r2SCAN gives Ba11KN24Ti9V3 (Cmm2) a ΔHf of -1.41 eV/atom.

r2SCAN gives lithium zinc scandium sulfide (LiZn2ScS4) (R3m) a bulk modulus K of 63 GPa.

r2SCAN+rVV10 predicts that GeNi2Te5 (R-3m) has a theoretical density of 7.22 g/cm3, an energy relative to competing phases of 12 meV atom⁻¹, a crystal binding energy relative to isolated atoms of 3.49 eV/atom and a D(EF) of 0.48 per eV per atom.

r2SCAN+rVV10 predicts that As4Mg3Sb2 (I4122) has a ΔHf of -0.32 eV/atom.

r2SCAN+rVV10 predicts that iron tin arsenide (FeSnAs) (P21) has a V/N of 18.7 Å3/atom.

r2SCAN predicts that intermetallic CaMo4Au2 (R-3m) has a net magnetization of 0.00 μ_B/atom.

r2SCAN predicts that rock-salt CTh (Fm-3m) has a V/N of 19.3 Å3/atom.

PBEsol+DMFT at 600 K predicts that NaMn2O4 (Pnma) (double counting: following, bands: pbesol, kelvin: 600) has a magnetic-ion contribution to the states at the poorer edge of the DMFT gap (0 if there is no gap or a wide band sets it) of 25 %.

r2SCAN predicts that copper oxide (Cu2O3) (C2/m) has a V/N of 9.9 Å3/atom.

r2SCAN+rVV10 predicts that magnesium mercury cadmium telluride (Mg2HgCdTe4) (R3m) has a ΔHf of -0.68 eV/atom.

HSE06 gives AlKSe4Si (I222) a calculated band gap Eg of 3.36 eV.

r2SCAN+U gives titanium technetium oxide (TiTc2O6) (Pbcn) (spin-paired calculation) a theoretical density of 6.08 g/cm3 and a D(EF) of 0.374 per eV per atom.

r2SCAN predicts that Fe2Co2B (Pmmn) has a ΔHf of -0.22 eV/atom.

r2SCAN+rVV10 predicts that thulium osmium telluride (Tm5OsTe4) (I4/m) has a V/N of 27.8 Å3/atom.

r2SCAN+U gives magnesium nickel manganese oxide (Mg7NiMn6O14) (P4mm) a shear elastic modulus of 93 GPa and a Young's modulus of 235 GPa.

Experiment gives MoN (phase not stated) a band gap of 0 eV (a metal, no gap). r2SCAN+DMFT at 600 K, paramagnetic gives WC-type MoN an effective mass enhancement from dynamical mean-field theory of 1.10, a Sommerfeld parameter γ per f.u. in dynamical mean-field theory (DMFT) of 2.8 mJ/(mol K²), a maximum root-mean-square z component of the instantaneous local moment in DMFT of 1.69 μ_B, a maximum persistent local magnetic moment along one axis in the paramagnetic state (DMFT) of 0.10 μ_B and a DMFT gap in the paramagnetic phase of 0.0 eV.

r2SCAN gives antiperovskite Mn3NZn a ΔHf of -0.38 eV/atom.

r2SCAN+rVV10 gives thorium gold arsenide (Th4AuAs3) (I4/mmm) a bulk modulus K of 106 GPa.

r2SCAN predicts that intermetallic VRh (I41/amd) has a calculated band gap Eg of 0.00 eV.

r2SCAN predicts that copper gallium oxide (CuGa3O6) (P21/m) has a net magnetization of 0.00 μ_B/atom.

r2SCAN predicts that cadmium beryllium oxide (CdBe2O3) (R-3c) has a calculated band gap Eg of 3.01 eV.

Measurements on AsSi (C2/m) find a band gap of 1.45 eV (powder, diffuse reflectance). GW (G₀W₀@HSE06) gives AsSi (Fd-3m) (start: HSE06) a calculated band gap Eg of 2.96 eV.

r2SCAN gives calcium lanthanum tin nitride (Ca2LaSnN) (P4/mmm) a theoretical density of 4.76 g/cm3, an energy relative to competing phases of -91 meV atom⁻¹ and a D(EF) of 0.03 per eV per atom.

r2SCAN gives lanthanum aluminum silicide (LaAl4Si3) (P-1) a V/N of 21.7 Å3/atom.